Computed values

When a Ga dopant on a Zr site (GaZr) in baddeleyite (zirconia) (1 in 8) is calculated with TM, the largest spin moment on one atom is 0.223 μB.

We ran DFT (r2SCAN) on Pt5PdGe2Si in Cm and found that its density of states within about 0.4 eV of the Fermi level is 0.203 states/eV per atom.

As measured, WV2O6 (P42/mnm) has an ordered moment of 0.9 μB (for V, neutron powder diffraction). We ran hybrid DFT (HSE06) on WV2O6 in P42/mnm and found that its density of states within about 0.4 eV of the Fermi level is 0.000 states/eV per atom and its largest spin moment on one atom is 1.650 μB.

When Ba2Sr3SnS6 in C2 is calculated with DFT (r2SCAN) (remark: doubtful), the mean electron mass is 0.47 m_e.

When SrMg2In6 in Immm is calculated with TM (remark: doubtful: it includes the strain energy of another functional's geometry), the energy of formation is -0.12 eV/atom.

When Ba3CaMg4P4H4 in I4mm is calculated with AM05, the hole mass (harmonic mean over directions) is 1.419 m_e.

When CoNi2Si3 in P21/m is calculated with BEEF-vdW, the density of states within about 0.4 eV of the Fermi level is 0.284 states/eV per atom.

When Ag substituting for V (6-fold site) in V3B2 in P4/mbm (1 in 18) is calculated with PET-OMat-S (machine-learned potential), the substitution energy is 4.59 eV.

We ran DFT (PBEsol) on Ag2AlTe3 in Cc and found that its density of states within about 0.4 eV of the Fermi level is 0.456 states/eV per atom.

When Nb3ZnMgIn in I4/mmm is calculated with DFT (PBEsol), the energy of formation is 0.00 eV/atom.

When a Ti dopant on a Zr site (TiZr) in Mg2ZrNi9 in R-3m (1 in 4) is calculated with DFT (r2SCAN) (remark: doubtful), the spin polarisation near the Fermi level is -30.19 %, the net spin moment of the cell is 9.727 μB and the largest spin moment on one atom is 0.341 μB.

We ran DFT (r2SCAN) on the neutral Nb vacancy (VNb) (site 3 of 3) in Ta3Nb5 in P4/mmm (32-atom cell) and found that its mean outward shift of the defect site's first shell of neighbours is -0.028 Å and its largest shift of a host atom is 0.049 Å.

When CaCu5-type LaNi5 in P6/mmm is calculated with DFT (PBEsol), the spin polarisation near the Fermi level is -24.63 % and the largest spin moment on one atom is 0.315 μB.

We ran PBEsol+DMFT on a N dopant on a Se site (NSe) in Ni3In2Se2 shandite (1 in 8) and found that its largest lasting moment of a d shell in the paramagnet is 0.079 μB and its largest instantaneous moment of a d shell is 1.023 μB.

We ran DFT (r2SCAN) on a Fe dopant on a Ni site (FeNi) in HoNi4Au in F-43m (25% Fe) and found that its density of states within about 0.4 eV of the Fermi level is 0.559 states/eV per atom, its spin polarisation near the Fermi level is -49.89 %, its net spin moment of the cell is 7.777 μB and its largest spin moment on one atom is 3.774 μB.

We ran r²SCAN+D3(BJ)-ATM on InAl5 in P2/m (remark: doubtful) and found that its density of states within about 0.4 eV of the Fermi level is 0.337 states/eV per atom.

We ran DFT (PBEsol) on Sc3AlGe2Se2 in I4/mmm and found that its transverse speed of sound in a polycrystal is 3.046 km/s, its elastic Debye temperature is 372.7 K and its highest zone-centre vibration of the computed cell is 292.8 cm⁻¹.

We ran BEEF-vdW on Ti3SiO8 in P3m1 (remark: doubtful: it includes the strain energy of another functional's geometry) and found that its energy of mixing from SiO2 and TiO2 in the P63/mmc structure is 14.10 meV/atom.

We ran hybrid DFT (HSE06) on a Co dopant on a Nb site (CoNb) in niobium monosulfide in P3m1 (1 in 18) and found that its density of states within about 0.4 eV of the Fermi level is 0.429 states/eV per atom.

We ran r²SCAN+SOC on In2PAs in P4/mmm and found that its density of states within about 0.4 eV of the Fermi level is 0.495 states/eV per atom.

When a Mg dopant on an In site (MgIn) (site 5 of 7) in In7P6Sb in Cm (1 in 21) is calculated with DFT (r2SCAN), the lattice constant a is 7.288 Å, the lattice constant b is 4.208 Å, the lattice constant c is 24.58 Å, the mean distance from the doped site to its 4 nearest neighbours is 2.656 Å and the change in volume per atom is -0.823 %.

When an As dopant on a Se site (AsSe) (next to 4 Zn) in HgZn2SSe2 in Imm2 (1 in 10) is calculated with hybrid DFT (HSE06), the calculated widest gap near the Fermi level is 1.220 eV and the calculated gap between filled and empty levels is 0.000 eV.

When Mg2Cd2ZnS5 in Imm2 is calculated with DFT (PBEsol), the hole mass (harmonic mean over directions) is 0.506 m_e, the shear modulus (Hill average) is 19.90 GPa, the Young's modulus (Hill average) is 53.99 GPa, the Poisson's ratio (Hill average) is 0.356 and the longitudinal speed of sound in a polycrystal is 4.939 km/s.

When Ca5Ag4Zn(101) in P4/mmm (3.6 Å film) is calculated with DFT (PBEsol), the surface energy is 0.85 J/m2.

When the neutral O vacancy (VO) in La3GaO in C2/m (30-atom cell) is calculated with r²SCAN+D3(BJ)-ATM, the density of states within about 0.4 eV of the Fermi level is 0.897 states/eV per atom.

We ran DFT (r2SCAN) on the (11-20) surface of AgCu2 in P3112 (8.4 Å film) and found that its density of states within about 0.2 eV of the Fermi level is 0.272 states/eV per atom.

We ran SOGGA on Ru2Ir2CuAl3(10-10) in R-3m (6.1 Å film) and found that its work function is 4.68 eV.

We ran SOGGA on PuRh3(111) in Pm-3m (4.5 Å film) (remark: doubtful: it includes the strain energy of another functional's geometry) and found that its surface energy is 2.26 J/m2.

We ran WC on YSc4(110) in I4/m (20.7 Å film) and found that its density of states within about 0.2 eV of the Fermi level is 1.992 states/eV per atom.

When Ba4Sr2AlGaO2 in I4/mmm is calculated with SevenNet-l3i5 (machine-learned potential), the shear modulus (Hill average) is 15.61 GPa, the Young's modulus (Hill average) is 39.80 GPa, the highest zone-centre vibration of the computed cell is 242.1 cm⁻¹, the Poisson's ratio (Hill average) is 0.275, the longitudinal speed of sound in a polycrystal is 3.360 km/s and the transverse speed of sound in a polycrystal is 1.873 km/s.

We ran rVV10 on a Se dopant on a S site (SeS) (site 1 of 2) in 4Hb-tantalum disulfide (1 in 24) and found that its density of states within about 0.4 eV of the Fermi level is 0.542 states/eV per atom.

When tungsten diphosphide in Cmc21 is calculated with r²SCAN+SOC, the density of states within about 0.2 eV of the Fermi level is 0.172 states/eV per atom.